* ScI₄ (P-1), (001) slab: r²SCAN+rVV10 electron affinity at the semilocal level 4.81 eV, semilocal ionization energy 6.48 eV
* InGa3(BO3)4 (C2/c), (11-1) surface: r²SCAN+rVV10 electron affinity at the semilocal level 4.42 eV, semilocal ionization energy 8.16 eV
* tolbachite (copper(II) chloride), (001) slab: r²SCAN+rVV10 electron affinity at the semilocal level 6.19 eV, semilocal ionization energy 7.32 eV
* Ge2As2S6ClF (Cm), (010) surface: r²SCAN+rVV10 electron affinity at the semilocal level 3.63 eV, semilocal ionization energy 5.96 eV
* RbLiBa₂Th₄CO₃F₁₂ (C2/m), (001) slab: r²SCAN+rVV10 (remark: from the mean of two faces 3.4 eV apart; the crystal distorts in a learned potential) electron affinity at the semilocal level 2.68 eV, semilocal ionization energy 4.79 eV
* indium phosphide, (110) slab: r²SCAN+rVV10 electron affinity at the semilocal level 4.32 eV, semilocal ionization energy 5.38 eV [expt.: electron affinity = 4.4 eV ((110) face, derived from the photoelectric threshold), ionisation energy = 5.69 eV ((110) face, photoelectric threshold)]
* Cd₅(SH)S₄Cl (Pmn2₁), (010) slab: r²SCAN+rVV10 electron affinity at the semilocal level 5.02 eV, semilocal ionization energy 6.64 eV
* RbPaBr₆ (R-3m), (010) slab: r²SCAN+rVV10 electron affinity at the semilocal level 5.20 eV, semilocal ionization energy 7.18 eV
* LuYO₃ (P6₃/mmc), (10-12) slab: r²SCAN+rVV10 (remark: about 1.7 eV less on a face of like energy; a learned potential puts a cut that couldn't be used 0.26 J/m² lower) electron affinity at the semilocal level 2.30 eV, semilocal ionization energy 5.88 eV
* Cs₂Rb₃Na₂Ag₈V₅O₂₀ (I222), (100) slab: r²SCAN+rVV10 electron affinity at the semilocal level 3.44 eV, semilocal ionization energy 5.38 eV
* Ag₂MnSiSe₄ (Pmn2₁), (010) slab: r²SCAN+rVV10 electron affinity at the semilocal level 4.09 eV, semilocal ionization energy 5.50 eV
* Ni2V4MoO15 (P-1), (001) surface: r²SCAN+rVV10 electron affinity at the semilocal level 6.13 eV, semilocal ionization energy 7.80 eV
* Ba₂Ca₂Cu₂Ga₂O₆SeS (Pmma), (111) slab: r²SCAN+rVV10 (remark: about 0.5 eV less on a face of like energy; the crystal distorts in a learned potential) electron affinity at the semilocal level 2.91 eV, semilocal ionization energy 3.91 eV
* Ag₂InGaTe₂Se₂ (C2), (110) slab: r²SCAN+rVV10 electron affinity at the semilocal level 4.77 eV, semilocal ionization energy 5.42 eV
* Pb4Zr3TiO12 (Pm), (010) surface: r²SCAN+rVV10 (remark: from the mean of two faces 1.9 eV apart) electron affinity at the semilocal level 2.94 eV, semilocal ionization energy 6.18 eV
* Tm₂OS₂ (P2₁/c), (10-2) slab: r²SCAN+rVV10 (remark: 4f levels left out) electron affinity at the semilocal level 2.88 eV, semilocal ionization energy 5.90 eV
* arsenic pentaselenide (Fdd2), (131) slab: r²SCAN+rVV10 (remark: from the mean of two faces 0.6 eV apart) electron affinity at the semilocal level 3.69 eV, semilocal ionization energy 5.50 eV
* BaTe₃O₉ (P2₁/m), (10-1) slab: DFT-r2SCAN electron affinity at the semilocal level 3.15 eV, semilocal ionization energy 5.62 eV
* RbLi₂Bi₂SbTe₃Se₃ (Cm), (001) slab: r²SCAN+rVV10 electron affinity at the semilocal level 0.79 eV, semilocal ionization energy 2.01 eV
* aluminum tantalate (C2/m), (001) slab: r²SCAN+rVV10 electron affinity at the semilocal level 2.93 eV, semilocal ionization energy 7.56 eV
* wolframite nickel tungstate, (010) slab: r²SCAN+U+rVV10 electron affinity at the semilocal level 3.80 eV, semilocal ionization energy 6.92 eV
* RaBa(O2)2 (Pnma), (301) surface: r²SCAN+rVV10 (remark: about 0.5 eV more on a face of like energy) electron affinity at the semilocal level 0.70 eV, semilocal ionization energy 4.14 eV
* mercury(II) iodide nitrate (Pnma), (001) slab: r²SCAN+rVV10 electron affinity at the semilocal level 4.09 eV, semilocal ionization energy 6.89 eV
* SrPdF₆ (R-3), (11-20) slab: r²SCAN+rVV10 (remark: about 0.5 eV more on a face of like energy; a learned potential puts a cut that couldn't be used 0.23 J/m² lower) electron affinity at the semilocal level 6.19 eV, semilocal ionization energy 8.89 eV